Formula  Space group  Case  Functional  Remark  Top optical phonon [cm⁻¹]  measured
PtPbAsO6  P312  -  HSE  without LO-TO splitting  668  -
Cs2LiRhF6  P-3m1  -  r²SCAN  without LO-TO splitting  550  -
Ba2HfZrP4  P2/m  -  HSE  without LO-TO splitting  319  -
KRbAl2Se4  Pm  -  GGA-PBEsol  without LO-TO splitting  445  -
beta-Nb2N  P-31m  -  HSE  without LO-TO splitting  602  -
B2 nickel monoaluminide  Pm-3m  -  DFT-LDA  without LO-TO splitting  308  -
Mg2YAs2  P-3m1  -  SOGGA  without LO-TO splitting  289  -
MgRuGa  Pmmm  ε_biax = +2.4% in the (100) plane, all other strains zero  HISS  without LO-TO splitting  278  -
AgCNS  Pnnm  ε_biax = +1.5% in the (001) plane, all other strains zero  MACE-MPA-0 (machine-learned potential)  without LO-TO splitting  2148  unstrained AgCNS (C2/c): highest zone-centre phonon = 2150 cm⁻¹ (powder, Raman)
BaSn2Te3  P-3m1  -  GGA-PBEsol  without LO-TO splitting  133  -
AgCuBi  C2/m  -  r²SCAN  without LO-TO splitting  183  -
RuPtO4  Cmmm  at a pressure of 2 GPa  HSE  without LO-TO splitting  786  -